ZrTi (P-6m2) / DFT (r2SCAN) / average volume per atom 20.5 Å3/atom
orthorhombic intermetallic ThCoNi4 (No. 65) / DFT (r2SCAN) / average volume per atom 13.8 Å3/atom
cubic Cs2MnFe(CN)6 (No. 225) / r²SCAN+rVV10 / average volume per atom 17.8 Å3/atom
pyrolusite (MnO2), start: r²SCAN / spin-polarised G₀W₀@r²SCAN / energy of the lowest unoccupied d state above the CBM (G0W0 from r2SCAN) 0.00 eV
monoclinic potassium lithium oxide KLiO (No. 15) / hybrid DFT (HSE06) / calculated direct band gap 3.71 eV / volumetric mass density 2.16 g/cc / energy above the lowest-energy combination of other phases 30 meV atom⁻¹
rhombohedral rubidium mercury fluoride Rb2HgF4 (No. 160) / hybrid DFT (HSE06) / average volume per atom 22.0 Å3/atom
Sr3NiH2O3 (P4/mbm) / DFT (r2SCAN) / magnetic moment per atom 0.00 μB/atom
orthorhombic Nb2SiTe4 (No. 55) / DFT-PBE / magnetic moment per atom 0.00 μB/atom
orthorhombic cesium actinium bromide Cs2AcBr5 (No. 63) / DFT-PBE / magnetic moment per atom 0.00 μB/atom
monoclinic gallium tin bromide Ga2SnBr8 (No. 12) / rev-vdW-DF2 / average volume per atom 34.1 Å3/atom
BaCO3·H2O (P21/m) / r²SCAN+rVV10 / average volume per atom 12.3 Å3/atom
Ac2Au2ZnSn (Pmma) / DFT (r2SCAN) / bulk elastic modulus 65 GPa
Ba2AcTaO6 (C2/m) / hybrid DFT (HSE06) / calculated Eg 5.11 eV
hexagonal rubidium sodium phosphide Rb2NaP (No. 194) / hybrid DFT (HSE06) / calculated direct band gap 0.90 eV
tetragonal calcium beryllium nitride CaBe5N4 (No. 82) / DFT-PBE / volumetric mass density 3.01 g/cc / energy above the lowest-energy combination of other phases 102 meV atom⁻¹ / cohesive energy 5.14 eV atom⁻¹
orthorhombic sodium aluminum iodide NaAl2I7 (No. 43) / DFT-PBE / calculated direct band gap 3.63 eV
rhombohedral cesium technetium hydride CsTcH8 (No. 160) / DFT (r2SCAN) / calculated Eg 3.90 eV
orthorhombic PtGeTe (No. 29) / r²SCAN+rVV10 / average volume per atom 20.6 Å3/atom
cubic radium strontium telluride Ra3SrTe4 (No. 221) / r²SCAN+rVV10 / magnetic moment per atom 0.00 μB/atom
cubic barium zinc sulfide Ba3ZnS4 (No. 217) / DFT (r2SCAN) / average volume per atom 26.7 Å3/atom
rhombohedral tungsten oxide WO2 (No. 160) / DFT-PBE / formation energy per atom -1.92 eV atom⁻¹ [measured: WO2 (P21/c): formation enthalpy -2.037 eV/atom (298 K, Kubaschewski thermochemical tables)]
orthorhombic strontium calcium telluride SrCaTe2 (No. 62) / DFT-PBE / average volume per atom 35.5 Å3/atom
SrLa2I6 (Fmmm) / r²SCAN+rVV10 / formation energy per atom -1.68 eV atom⁻¹
cubic intermetallic HfAuAl (No. 216) / mBJ / calculated mBJ band gap indirectness (E_dir − Eg) 0.16 eV